Simulation summary

HSE predicts that SrHfAsN (space group P4/nmm) has a theoretical direct band gap of 0.54 eV and a theoretical band gap including spin-orbit coupling of 0.41 eV.
HSE gives Na3OSb (space group P1, No. 1) a theoretical direct band gap of 2.01 eV.
HSE predicts that Al5LiN4O2 (space group Pmc2_1, No. 26) has a theoretical direct band gap of 5.48 eV.
HSE gives Si20S39 (space group P1) a theoretical direct band gap of 3.30 eV.
HSE gives InNa5Te3 (space group P2_1/c, No. 14) a theoretical direct band gap of 2.40 eV and a theoretical band gap including spin-orbit coupling of 2.28 eV.
HSE predicts that Ba3H2O6Si2 (space group P3, No. 143) has a theoretical direct band gap of 5.21 eV.
HSE gives BaH6KLu (space group P-6m2, No. 187) a theoretical direct band gap of 4.25 eV.
HSE predicts that cubic scandium(III) oxide has a theoretical direct band gap of 5.69 eV. In the lab, Sc2O3 (Ia-3) shows a band gap of 6.0 eV (cubic).
HSE predicts that Ga5NaS8 (space group P-42m, No. 111) has a theoretical direct band gap of 3.05 eV and a theoretical band gap including spin-orbit coupling of 2.72 eV.
r²SCAN gives CdUO4 (space group Cmmm) a theoretical direct band gap of 2.27 eV.
HSE predicts that KNaNbO6Ta (space group P4_2mc, No. 105) has a theoretical direct band gap of 3.29 eV and a theoretical band gap including spin-orbit coupling of 3.28 eV.
HSE predicts that HfPbS3 (space group Pnma, No. 62) has a theoretical direct band gap of 2.17 eV and a theoretical band gap including spin-orbit coupling of 2.01 eV.
HSE gives AgCu2Ga3O6 (space group C2/m, No. 12) a theoretical direct band gap of 2.27 eV, a theoretical band gap including spin-orbit coupling of 2.24 eV, a density ρ of 6.59 g/cm³ and an energy relative to the most stable decomposition products of 42 meV atom⁻¹.
r2SCAN+U predicts that Cu3Ge2Nb2O12 (space group P1) has a theoretical direct band gap of 2.19 eV and a theoretical band gap including spin-orbit coupling of 2.15 eV.
HSEsol predicts that Li2BeGeS4 (space group Pmn21) has a theoretical direct band gap of 3.15 eV, a density ρ of 2.59 g/cm³ and an energy relative to the most stable decomposition products of 22 meV atom⁻¹.
HSE gives rhombohedral perovskite lanthanum aluminum oxide a theoretical direct band gap of 5.37 eV. Experiment gives it a band gap of 5.6 eV (perovskite).
HSE gives BiLiMoO6Sr (space group P2_1/m, No. 11) a theoretical direct band gap of 3.96 eV and a theoretical band gap including spin-orbit coupling of 3.80 eV.
HSE gives AsOPrZn (space group P4/nmm, No. 129) (remark: 4f levels left out) a theoretical direct band gap of 1.52 eV. Measurements on AsOPrZn (P4/nmm) find a band gap of 1.9 eV (optical).
HSE gives Cs8I6Pd (space group I4/mmm, No. 139) a theoretical direct band gap of 1.43 eV and a theoretical band gap including spin-orbit coupling of 1.41 eV.
GGA-PBEsol gives CsCu2I4LaO (space group P2/m, No. 10) a theoretical direct band gap of 1.41 eV.
HSE predicts that thallium lead trichloride (space group Pnma, No. 62) has a theoretical direct band gap of 3.49 eV.
HSE gives vanadyl arsenate (space group Pnma, No. 62) a theoretical direct band gap of 3.59 eV and a theoretical band gap including spin-orbit coupling of 3.59 eV.
HSE gives O6TlY3 (space group Ia-3, No. 206) a theoretical direct band gap of 2.81 eV, a density ρ of 6.34 g/cm³ and an energy relative to the most stable decomposition products of 22 meV atom⁻¹.
HSE predicts that AgGaO5ScY (space group P31m, No. 157) has a theoretical direct band gap of 3.77 eV.
HSE predicts that MgNiP2S6 (space group P2_1, No. 4) has a theoretical direct band gap of 2.88 eV.
HSE predicts that rock-salt chromium(III) nitride (space group Fm-3m, No. 225) has a theoretical direct band gap of 1.88 eV.
HSE predicts that LiN2ScSr (space group P2_1/c, No. 14) has a theoretical direct band gap of 3.23 eV and a theoretical band gap including spin-orbit coupling of 3.20 eV.
HSE gives GeSSe (space group P2_1/c, No. 14) a theoretical direct band gap of 2.94 eV and a theoretical band gap including spin-orbit coupling of 2.58 eV.
HSE gives Ca3Mg2As2Te2 (space group P-3m1) a theoretical direct band gap of 2.66 eV and a theoretical band gap including spin-orbit coupling of 1.77 eV.
HSE gives SrTe2Tl2 (space group R-3m, No. 166) a theoretical direct band gap of 1.91 eV and a theoretical band gap including spin-orbit coupling of 1.28 eV.
HSE gives magnesium orthovanadate (space group Cmce, No. 64) a theoretical direct band gap of 5.00 eV. Experimentally, it has an optical gap of 3.85 eV (fundamental absorption boundary, optical absorption).
HSE gives LiZnGaS3 (space group Cm) a theoretical direct band gap of 3.42 eV.